HSE06 gives CdMg3Se2STe (space group Cm) a conduction-band effective mass of 0.21 m_0.
r2SCAN gives trigonal intermetallic Cu$_{2}$AuSn$_{2}$ (space group P3m1, no. 156) (3 GPa) a mean density of states in a window of roughly ±0.2 eV centred on E$_{F}$ of 0.364 states/eV per atom.
HSE06 gives monoclinic BaCF (space group C2/m, no. 12) (-1.2% biaxial strain parallel to (001)) a theoretical direct band gap of 4.827 eV.
WC predicts that SbGaF6 (space group R-3) has a formation energy of -2.43 eV/atom.
vdW-DF-C09 predicts that tetragonal Cs$_{2}$ZnSnTe$_{4}$ (cesium zinc tin telluride) (space group I$\bar{4}$2m, no. 121) (remark: without LO-TO splitting) has a highest Γ-point phonon frequency of 200 cm⁻¹.
HSE06 predicts that orthorhombic ZnAg$_{2}$SiS$_{2}$Se$_{2}$ (space group Fmm2, no. 42) has a theoretical direct band gap of 1.735 eV.
When Ta2Ba4O9 (P63/m) is measured, the volume is 17.83 Å³/atom (diffraction). r2SCAN+D3(BJ)-ATM predicts that γ-Ta$_{2}$Ba$_{4}$O$_{9}$ (space group P6$_{3}$/m, no. 176) has an average volume per atom of 17.6 Å^3/atom.
PBEsol gives orthorhombic Mg$_{2}$ZrO$_{4}$ (magnesium zirconium oxide) (space group Imma, no. 74) (remark: doubtful) a m$_{h}$* (harmonic average over directions) of 1.780 m_0.